## SrSn6Bi2 intermetallic (space group C2/m)
r²SCAN+rVV10 results
states at Fermi level with spin-orbit coupling: 0.32 per eV per atom

## Ni(NO3)2 (space group R-3)
HSE06 hybrid DFT results
theoretical least direct gap: 5.22 eV

## Nb2Ni3Rh3 intermetallic (space group Pmmm)
r2SCAN meta-GGA results
reflectance (450 nm): 65 %
reflectance (550 nm): 65 %
reflectance (633 nm): 65 %
reflectance (650 nm): 65 %

## SnMo5O8 (tin molybdenum oxide) (space group P21/c)
r²SCAN+U results
electron density of states mass: 11 m_e
effective density of conduction states at 300 K: 8.6e+20 per cm³
distance to the next conduction band of its spin: 0.00 eV
hole mass: 8.6 m_e
hole density of states mass: 10 m_e
effective density of valence states at 300 K: 8.1e+20 per cm³

## CsSeO2F (space group P21/m)
r²SCAN+rVV10 results
volume: 21.8 Å³ per atom

## V12PtGa3 (space group Pmmm)
r2SCAN meta-GGA results
elastic constant (C11): 288 GPa
elastic constant (C12): 104 GPa
elastic constant (C13): 96.7 GPa
elastic constant (C22): 308 GPa
elastic constant (C23): 85.4 GPa
elastic constant (C33): 303 GPa

## C9H10N2S2 (space group P-1)
r²SCAN+rVV10 results
formation energy: 0.01 eV per atom

## Rb2UO2Cl4 (space group C2/m)
HSE06 hybrid DFT results
theoretical least direct gap: 4.07 eV
theoretical band gap with spin-orbit coupling: 3.75 eV
theoretical least direct gap with spin-orbit coupling: 3.75 eV

## Hf11Ga10 (space group I4/mmm)
r2SCAN meta-GGA results
volume: 18.5 Å³ per atom
lab value: volume = 18.54 Å³/atom (diffraction)

## Ca3Cd2Tl (space group Cmmm)
r2SCAN meta-GGA results
states at Fermi level with spin-orbit coupling: 0.54 per eV per atom

## UTiF7 (uranium titanium fluoride) (space group P21)
r²SCAN+U results
field gradient Vzz (Ti): 4.93 ×10²¹ V/m²
field gradient's asymmetry (Ti): 0.18
quadrupole coupling size (Ti): 29.5 MHz
highest NQR line (Ti): 6.29 MHz

## YAuGe (yttrium gold germanide) (space group P63mc)
HSE06 hybrid DFT results
theoretical band gap: 0.00 eV
lab value: band gap = 0 eV (a metal, no gap)

## V4Cr2Ga intermetallic (space group R-3m)
r2SCAN meta-GGA results
wavelength (dip in reflectance): 720 nm
reflectance (dip in reflectance): 53 %

## Y5Zn2Te2 (yttrium zinc telluride) (space group Cmcm)
r²SCAN+rVV10 results
field gradient Vzz (Te): 4.08 ×10²¹ V/m²
field gradient's asymmetry (Te): 0.01

## Na3Cr2ZrS6 (sodium chromium zirconium sulfide) (space group C2/m)
r2SCAN meta-GGA results
largest spin moment within a sphere: 3.08 μB

## YMn3Ge2 (space group C2/m)
r2SCAN meta-GGA results
states at the Fermi level per eV per atom of its element (Y 4d): 0.60
states at the Fermi level per eV per atom of its element (Mn 3d): 0.91
states at the Fermi level per eV per atom of its element (Ge 4s): 0.019
states at the Fermi level per eV per atom of its element (Ge 4p): 0.14

## BaMgZn2F8 (barium magnesium zinc fluoride) (space group P-1)
HSE06 hybrid DFT results
theoretical band gap: 6.81 eV

## olivine-type Cd2GeO4
r2SCAN meta-GGA results
electron effective mass: 0.27 electron masses
lab value: Cd2GeO4 (amorphous): electron mass = 0.33 m_e

## Na2TiOS2 (space group P21/c)
r2SCAN meta-GGA results
bulk modulus: 32 GPa

## LaAgZnAs2 (lanthanum silver zinc arsenide) (space group P3m1)
r2SCAN meta-GGA results
gap slope with pressure: 31.9 meV/GPa
theoretical gap slope with log volume: -2.36 eV
theoretical least direct gap slope with log volume: -2.36 eV
hydrostatic bulk modulus: 74.0 GPa

## SmCoB5O10 (space group P21/c)
HSE06 hybrid DFT results
remark: 4f moments left out
sizes of the largest moments within atomic spheres (Co): 2.64 μB

## Ti4TaFe (space group C2/m)
r2SCAN meta-GGA results
plasma frequency: 3.31 eV
rms Fermi velocity: 2.75 ×10⁵ m/s
resistivity times mean free path: 13.4 ×10⁻¹⁶ Ω m²
lowest plasma frequency: 2.62 eV
highest plasma frequency: 3.92 eV
resistivity times mean free path along best axis: 9.58 ×10⁻¹⁶ Ω m²

## La2YCuTe5 (lanthanum yttrium copper telluride) (space group Cmc21)
r²SCAN+rVV10 results
electrons per atom (filled shells, Te 5s): 1.7
band centre from the valence band top (filled shells, Te 5s): -11.13 eV
electrons per atom (filled shells, Te 5p): 4.5
band centre from the valence band top (filled shells, Te 5p): -2.77 eV

## Ba3Sr2Au2 (space group C2/m)
r2SCAN meta-GGA results
plasma frequency: 2.00 eV
rms Fermi velocity: 3.13 ×10⁵ m/s
resistivity times mean free path: 41.7 ×10⁻¹⁶ Ω m²
lowest plasma frequency: 1.71 eV
highest plasma frequency: 2.14 eV
resistivity times mean free path along best axis: 36.7 ×10⁻¹⁶ Ω m²

## CoGaAl intermetallic (space group Pnma)
r2SCAN meta-GGA results
absorption of a small sphere in water (400 to 700 nm): 15 μm²/μm³
absorption of a small sphere in water (700 to 1350 nm): 6.6 μm²/μm³

## Hf4PTe5 (space group C2/m)
r²SCAN+rVV10 results
interband ε2 (0.5 eV): 14
interband ε2 (0.75 eV): 9.9
interband ε2 (1 eV): 11
interband ε2 (1.25 eV): 9.2
interband ε2 (1.5 eV): 11
interband ε2 (2 eV): 18

## Zr5Si2Sb2 (space group Cmce)
r2SCAN meta-GGA results
plasma frequency: 1.99 eV
rms Fermi velocity: 2.66 ×10⁵ m/s
resistivity times mean free path: 36.2 ×10⁻¹⁶ Ω m²
lowest plasma frequency: 1.75 eV
highest plasma frequency: 2.11 eV
resistivity times mean free path along best axis: 31.3 ×10⁻¹⁶ Ω m²

## Ti6Sn2Si (titanium tin silicide) (space group P-62m)
r2SCAN meta-GGA results
plasma frequency: 2.35 eV
rms Fermi velocity: 2.72 ×10⁵ m/s
resistivity times mean free path: 25.2 ×10⁻¹⁶ Ω m²
lowest plasma frequency: 1.40 eV
highest plasma frequency: 3.55 eV
resistivity times mean free path along best axis: 10.9 ×10⁻¹⁶ Ω m²

## Na3AmCl6 (sodium americium chloride) (space group R3)
r²SCAN+rVV10 results
formation energy: -2.22 eV per atom

## β-LiAl (space group Fd-3m)
r2SCAN meta-GGA results
colour CIELAB (L*): 84
colour CIELAB (a*): 2
colour CIELAB (b*): -4
colour CIELAB (C*): 5

## Ag3BiCd2O6 (silver bismuth cadmium oxide) (space group C2/m)
HSE06 + spin-orbit coupling results
electron mass in the lightest direction: 0.28 m_e
electron mass in the heaviest direction: 0.38 m_e
electron density of states mass: 0.33 m_e
effective density of conduction states at 300 K: 4.8e+18 per cm³
hole mass: 1.6 m_e
hole mass in the lightest direction: 1.2 m_e

## Tl2UTe2Br2 (space group P-1)
r²SCAN+rVV10 results
electron mass within layers: 7.7 m_e
electron density of states mass: 8.7 m_e
effective density of conduction states at 300 K: 6.5e+20 per cm³
distance to the next conduction band of its spin: 0.00 eV
hole mass: 5.3 m_e
hole mass within layers: 3.7 m_e